Simulation summary

| Compound | Symmetry | Case | observed | Theory | Remark | Result |
|---|---|---|---|---|---|---|
| Lu2NbO16Si4Ta | P-4m2 | neutral Si monovacancy (V_Si) (site 1 of 3), 24-site supercell | - | HSE06@PBE | - | calculated largest energy gap near the Fermi level 2.631 eV; calculated ε(lowest unoccupied) − ε(highest occupied) 2.561 eV; total spin magnetic moment of the cell 2 Bohr magnetons; largest local spin magnetic moment μ_spin 0.632 Bohr magnetons |
| HfSn2S5Se | - | P substituting for S (site 3 of 5) in a sheet, 10% P | - | HSE06 | doubtful: the k-mesh, or the interpolation on it, may be too coarse | calculated largest energy gap near the Fermi level 1.129 eV; total spin magnetic moment of the cell 0.000 Bohr magnetons; largest local spin magnetic moment μ_spin 0.016 Bohr magnetons |
| α-CdSO4 | Pmn21 | Li substituting for Cd, 1 in 4 | - | PBE+D3(BJ) | - | calculated largest energy gap near the Fermi level 3.307 eV; calculated ε(lowest unoccupied) − ε(highest occupied) 0.000 eV |
| Ge3Si2Sn | Cm | neutral antisite Si on the Ge sublattice (Si_Ge) (next to 1 Ge, 1 Si and 2 Sn), 36-site supercell | - | PBEsol | - | calculated largest energy gap near the Fermi level 0.213 eV; calculated ε(lowest unoccupied) − ε(highest occupied) 0.213 eV |
| Rh2O3(II)-type In2O3 | - | N dopant on an O site (N_O) (site 1 of 2), sublattice concentration 1/24 | undoped In2O3 (bixbyite, Ia-3): band gap 2.9 eV | PBE | - | calculated largest energy gap near the Fermi level 0.594 eV; calculated ε(lowest unoccupied) − ε(highest occupied) 0.594 eV |
| MgO2Zn | P3m1 | neutral O monovacancy (V_O) (next to 1 Mg and 3 Zn), 36-site supercell | Mg0.5Zn0.5O (alloy): band gap 4.5 eV (film, metastable solid solution) | PBEsol | - | calculated largest energy gap near the Fermi level 2.031 eV; calculated ε(lowest unoccupied) − ε(highest occupied) 2.031 eV |
| Hf2O8TiV | Pm | P dopant on an O site (P_O) (site 3 of 8), sublattice concentration 1/16 | - | PBEsol | - | calculated largest energy gap near the Fermi level 0.832 eV; calculated ε(lowest unoccupied) − ε(highest occupied) 0.176 eV |
| Sc2InGaO6 | R3 | neutral Sc vacancy (site 1 of 2), 40-atom cell | - | PBEsol | - | calculated largest energy gap near the Fermi level 2.848 eV; calculated ε(lowest unoccupied) − ε(highest occupied) 0.093 eV |
| BiHf2LiO6 | R3 | Ni dopant on a Li site (Ni_Li), sublattice concentration 1/4 | - | PBEsol | - | calculated largest energy gap near the Fermi level 0.842 eV; calculated ε(lowest unoccupied) − ε(highest occupied) 0.000 eV |
| Sr4Se3S | Pm-3m | - | - | PBEsol | - | calculated largest energy gap near the Fermi level 2.203 eV; calculated ε(lowest unoccupied) − ε(highest occupied) 2.203 eV |
| GeSi3 | P-4m2 | - | - | PBE0@PBE | - | calculated largest energy gap near the Fermi level 1.496 eV; calculated ε(lowest unoccupied) − ε(highest occupied) 1.496 eV |
| AlGa5N6 | R3 | - | - | PBE0@PBE | - | calculated largest energy gap near the Fermi level 4.216 eV; calculated ε(lowest unoccupied) − ε(highest occupied) 4.216 eV |
| LuSe2Tl | R-3m | neutral Se monovacancy (V_Se), 28-site supercell | - | PBE0 | doubtful | calculated largest energy gap near the Fermi level 1.398 eV |
| GaN | - | B dopant on a Ga site (B_Ga), sublattice concentration 1/18 | undoped GaN (wurtzite, P63mc): band gap 3.5 eV | HSE06@PBE | - | calculated largest energy gap near the Fermi level 3.323 eV; calculated ε(lowest unoccupied) − ε(highest occupied) 3.323 eV |
| gamma-Ge3N4 | Fd-3m | C dopant on a N site (C_N), sublattice concentration 1/16 | - | PBEsol0 | - | calculated largest energy gap near the Fermi level 1.568 eV; calculated ε(lowest unoccupied) − ε(highest occupied) 0.000 eV; total spin magnetic moment of the cell 1 Bohr magnetons; largest local spin magnetic moment μ_spin 0.351 Bohr magnetons |
| CaSiSr | Pnma | As dopant on a Si site (As_Si), 25% As doping | - | B3LYP | - | calculated largest energy gap near the Fermi level 0.961 eV; calculated ε(lowest unoccupied) − ε(highest occupied) 0.000 eV |